AlN, thin (0001)-oriented layer, about 15 Å thick, with indium in place of the outermost aluminum / LDA / ionization energy 3.0 eV
AlGaH6 (space group Imma) / PET-OMat-S (machine-learned potential) / mean atomic volume 12 Å^3/atom
Ag5Pb2O6 (space group P-31m), As atom occupying a Pb lattice site, As doping level: 25% / PBE+D3(BJ) / electronic DOS in a window of about ±0.4 eV centered on the Fermi energy 0.098 states/eV per atom
Fe3Co (space group Cmmm), (010) surface, 5.9 Å film / MACE-MPA-0 (machine-learned potential) / E_surf 2.4 J m⁻²
trigonal Te, (0001)-oriented surface, 6.0 Å thick film / PBE+D3(BJ) / ionization energy 5.7 eV [experiment: Te (P3121): ionisation energy 4.9 eV (sum of gap and electron affinity)]
NbCo2Al (space group P4/mmm), (110) surface, 4.0 Å film / PBE / electronic DOS in a window of about ±0.2 eV centered on the Fermi energy 1.021 states/eV per atom
TiNbO4, (100) film, about 13 Å thick ({110} on the underlying tetragonal axes) / r2SCAN / work function φ 4.7 eV
Pb2BrI3 (space group P3m1), neutral Br-on-Pb antisite defect (next to 3 Br and 3 I), 24-atom supercell, elemental reference states / PBE+D3 (remark: doubtful: it includes the strain energy of another functional's geometry) / E_form 2.9 eV
Na3AgO2 (space group R-3c) / PBE / calculated band gap 1.8 eV
W4SSe7 (space group Cm), 2D form, 1 ML / LDA (remark: doubtful: it includes the strain energy of another functional's geometry) / heat of formation -0.5 eV atom⁻¹
In2SeS (space group P3m1), 2D form, 4 monolayers / LDA (remark: doubtful) / ionization energy 6.1 eV
zinc-blende CdTe, (110)-oriented surface, 11.5 Å thick film / PBE / conduction band minimum below the vacuum level 3.7 eV [experiment: CdTe (F-43m): electron affinity 4.28 eV]